Simulation summary

ordered PbHgS1.75Se0.25 [P3m1] by MACE-MPA-0 (machine-learned potential) => volume 32.1 Å³ per atom
EuHg [R-3m] by r2SCAN => volume 32.8 Å³ per atom [measured: EuHg (Pm-3m): volume 29.21 Å³/atom (diffraction)]
Na2AgCl [Cmcm] by r2SCAN => volume 24.1 Å³ per atom
tetragonal TaRu, -1% biaxial strain parallel to (100) by MACE-MPA-0 (machine-learned potential) => volume 15.9 Å³ per atom [measured: unstrained TaRu (P4/mmm): volume 15.96 Å³/atom (diffraction)]
KVTe2O8 [C2/m] by SevenNet-l3i5 (machine-learned potential) => volume 17.4 Å³ per atom
CO2 [P42/mnm] by rev-vdW-DF2 => volume 14.2 Å³ per atom [measured: CO2 (Pa-3): volume 14.82 Å³/atom (150 K, diffraction)]
Ba3Sr2CdO6 [C2] by PBEsol => volume 18.2 Å³ per atom
SrZrSb [I4/mmm], +3.6% biaxial strain parallel to (001) by MACE-MPA-0 (machine-learned potential) => volume 30.5 Å³ per atom
AgCuGa2Te3Se [P1], P1 ordering, 50% unlike pairs by PBEsol => volume 27.1 Å³ per atom
B2 MgO, at 4 gigapascals by HSE06 => volume 8.8 Å³ per atom [measured: MgO (Fm-3m) at ambient pressure: volume 9.34 Å³/atom (diffraction)]
Sr2TiRuO6 [P4/mmm], P4/mmm ordering, 33% unlike pairs by PBEsol => volume 11.8 Å³ per atom
HfCr3C2N2 [R-3m] by PET-OMat-S (machine-learned potential) (remark: not the ground state) => volume 9.8 Å³ per atom
C4H6Te4 [P2_1/c] by r²SCAN+rVV10 => volume 15.1 Å³ per atom
C9H5N [P-1], at 2 GPa by rVV10 => volume 9.6 Å³ per atom [measured: C9H5N (P-1) at ambient pressure: volume 11.57 Å³/atom (173 K, diffraction)]
hexagonal Ni2In by PBEsol => volume 13.5 Å³ per atom [measured: volume 12.97 Å³/atom (diffraction)]
Ba6Mo2N6O [R-3] by PBEsol => volume 21.5 Å³ per atom